Computed values

crystal	symmetry	case	lab value	theory	remark	result
orthorhombic NaKAuAs	Ama2, no. 40	-	-	DFT-PBEsol	-	transverse elastic wave velocity in the polycrystal 1.181 km/s; Debye temperature (elastic) 134.1 K
orthorhombic Rb2PtO2	Immm, no. 71	-	-	DFT-r2SCAN	-	lowest ω_opt(Γ) (< 0 if imaginary) 66.22 1/cm; ε∞ (isotropic average) 4.153; long-wavelength index of refraction (isotropic average) 2.038
SrCu5	F-43m	-	-	DFT-HSE06	-	E_form 0.1 eV atom⁻¹
CO2	Ibam	-	CO2 (alpha-CO2 (cubic), Pa-3): highest zone-centre phonon = 2344 cm⁻¹ (film, 65 K, infrared transmission spectroscopy)	DFT-PBEsol	without LO-TO splitting	highest phonon wavenumber at q = 0 (without LO–TO splitting) 1272 1/cm
tetragonal AgInGeSe4	I-4, no. 82	ε_[001] = +1.5%, uniaxial	-	r2SCAN-L	-	volume 27 Å³ per atom
hcp Pb	P63/mmc	started as C2/m	Pb (Fm-3m): Young's modulus = 15.8 GPa, Poisson's ratio = 0.44 (cast), longitudinal speed of sound = 2160 m/s (rolled), transverse speed of sound = 0.7 km/s (isotropic); Pb (fcc, Fm-3m): shear modulus = 5.59 GPa	PET-OMAD-S (machine-learned potential)	-	GH 7.59 GPa; Hill-averaged Young's modulus 21.41 GPa; total energy with respect to the face-centered cubic phase 6.76 meV per atom; Voigt-Reuss-Hill Poisson ratio ν_VRH 0.410; speed of sound (longitudinal, polycrystalline) 2.083 km/s; transverse elastic wave velocity in the polycrystal 0.814 km/s
RbCsMgBr3Cl	Imm2	-	-	vdW-DF2	-	volume 36 Å³ per atom
orthorhombic GaY4N5	Imm2, no. 44	-	-	DFT-PBEsol	-	harmonic mean of the directional hole effective masses 2.359 m₀; GH 27.01 GPa; Hill-averaged Young's modulus 75.29 GPa; Voigt-Reuss-Hill Poisson ratio ν_VRH 0.394; speed of sound (longitudinal, polycrystalline) 5.549 km/s
tetragonal ordered Sn0.125Ge0.875	P-4m2, no. 115	-	Sn0.125Ge0.875 (alloy, Fd-3m): band gap = 0.49 eV (film, 4 K, photoluminescence peak)	HSE12	-	calculated bandgap energy 0.5 eV
orthorhombic InGaAsBi	I212121, no. 24	-	-	PET-OMAD-S (machine-learned potential)	-	E_form -0.1 eV atom⁻¹
orthorhombic ordered Ta0.25Nb0.75	Cmcm, no. 63	in the unit cell of TaW3	-	DFT-r2SCAN	-	dimensionless electron–phonon coupling λel-ph 1.163; electron mean free path (EMFP) at 300 K 3.018 nm
hexagonal BaPdO3	P63mc, no. 186	-	-	DFT-HSE06	-	calculated bandgap energy 3.3 eV
CdZn4S2Te3	R3m	-1.6% biaxial strain in the (10-10) plane	-	DFT-HSE06	-	volume 26 Å³ per atom
trigonal HfZrS2Te2	P-3m1, no. 164	biaxial ε∥ = +0.5%, (0001) plane	-	DFT-HSE06	-	calculated bandgap energy 0.0 eV
tetragonal W2RuPt	P4/mmm, no. 123	-	-	MS2	-	Fermi velocity averaged over the Fermi surface 6.406 10⁵ m/s
L21 Co2FeAl	-	ε_[111] = -1.5%, uniaxial	-	EAM (force field)	-	volume 12 Å³ per atom
cubic Ni4InGe3	Im-3m, no. 229	-	-	PET-OMat-S (machine-learned potential)	-	speed of sound (longitudinal, polycrystalline) 4.053 km/s; transverse elastic wave velocity in the polycrystal 1.241 km/s; Debye temperature (elastic) 175.6 K
rhombohedral InAl3P3Sb	R3m, no. 160	-	-	DFT-HSE06	-	conduction-band effective mass 0.33 m₀
hexagonal MoRu3	P63/mmc, no. 194	-	-	MACE-MPA-0 (machine-learned potential)	without LO-TO splitting	highest phonon wavenumber at q = 0 (without LO–TO splitting) 180 1/cm
trigonal Y3C2	P-3m1, no. 164	-	-	DFT-r2SCAN	-	volume 21 Å³ per atom
monoclinic Sr2Cu2HfSe5	C2/m, no. 12	-	-	DFT-HSE06	-	E_form -1.4 eV atom⁻¹
rhombohedral Ga2AlB2As5	R3m, no. 160	-	-	DFT (LDA)	doubtful: it includes the strain energy of another functional's geometry	E_form 0.0 eV atom⁻¹
tetragonal Ga3PAs2	I4/mmm, no. 139	-	-	DFT-PBEsol	-	E_form 0.0 eV atom⁻¹
orthorhombic LaMoN3	Pmc21, no. 26	-	-	LAK	-	E_form -1.1 eV atom⁻¹